Calculated properties

In experiments on CaAl4O7 (C2/c), the formation enthalpy is -4004 kJ/mol, or -3.458 eV/atom (298 K). At the rVV10 level, CaAl4O7 [C2/c] shows a formation energy of -3.2 eV per atom.

According to rVV10, SrAuSi3 [No. 107] has a formation energy of -0.3 eV per atom.

Experimentally, CaV2O6 (C2/m) has a formation enthalpy of -2329 kJ/mol (298 K, Kubaschewski's thermochemical tables). According to r²SCAN, CaV2O6 [C2/m] has a formation energy of -2.8 eV per atom.

When KH3Se2O6 (Pbcn) is measured, the formation enthalpy is -1329.1 kJ/mol (polycrystal, 298.15 K, solution calorimetry). According to r2SCAN+D3, KH3Se2O6 [Pbcn] has a formation energy of -1.1 eV per atom.

Experimentally, CaMg(CO3)2 (R-3) has a formation enthalpy of -2324.5 kJ/mol (dolomite, 298 K). According to r2SCAN+rVV10, dolomite (CaMg(CO3)2) has a formation energy of -2.4 eV per atom.

According to r2SCAN+rVV10, IrSn2 [No. 225] has a formation energy of -0.3 eV per atom.

At the RPBE level, 6H-B phase of Ba3NiSb2O9 shows a formation energy of -1.8 eV per atom.

According to RPBE, alpha-Li2IrO3 [C2/m] has a formation energy of -1.3 eV per atom.

At the GGA-PBEsol level, PrAlO3 [No. 167] shows a formation energy of -3.3 eV per atom.

As measured, UO3 (P21) has a formation enthalpy of -1220.3 kJ/mol, or -3.1619 eV/atom (β, 298.15 K, solution calorimetry). At the HSE06+D3 level, beta-UO3 (remark: it relaxed far from the starting structure) shows a formation energy of -3.1 eV per atom.

At the SCAN level, La5Si3 [No. 140] shows a formation energy of -0.7 eV per atom.

When MgB4 (Pnma) is measured, the formation enthalpy is -73.67 kJ/mol (calorimetry). According to B3LYP, MgB4 [No. 62] has a formation energy of -0.2 eV per atom.

Experimentally, PtSn (P63/mmc) has a formation enthalpy of -117 kJ/mol (NiAs type, 298 K). According to LAK, NiAs-type PtSn has a formation energy of -0.5 eV per atom.

At the LAK level, Na3VB6O13 [P212121] shows a formation energy of -2.5 eV per atom.

Experimentally, HfCo2 (Fd-3m) has a formation enthalpy of -0.408 eV per atom (by direct synthesis calorimetry). At the r2SCANh level, C15 HfCo2 [Fd-3m] shows a formation energy of -0.2 eV per atom.

According to r2SCAN+D4, CeNi2Al3 [No. 191] has a formation energy of -0.6 eV per atom.

At the HSEsol level, AlB2-type HoB2 shows a formation energy of -0.7 eV per atom.

When La2O3 (P-3m1) is measured, the formation enthalpy is -430.5 kcal/mol (298 K). At the HSE level, A-type La2O3 shows a formation energy of -3.5 eV per atom.

In experiments on Mn3Si (Fm-3m), the formation enthalpy is -0.356 eV/atom (298 K). At the rev-vdW-DF2 level, Heusler-type Mn3Si shows a formation energy of -0.3 eV per atom.

Experimentally, Ni2MnSn (Fm-3m) has a formation enthalpy of -118.8 kJ/mol (298 K, direct reaction calorimetry). At the GGA-PBEsol level, Heusler Ni2MnSn [No. 225] shows a formation energy of -0.1 eV per atom.

According to vdW-DF2, Zn2GeO4 [R-3] has a formation energy of -1.7 eV per atom.

Experimentally, TaSi2 (P6422) has a formation enthalpy of -28 kcal/mol (approximate value). According to r²SCAN, C40 TaSi2 [No. 181] has a formation energy of -0.5 eV per atom.

At the revPBE level, Al2W3O12 [Pbcn] shows a formation energy of -2.3 eV per atom.

At the optB86b-vdW level, half-Heusler TiCoSn shows a formation energy of -0.3 eV per atom.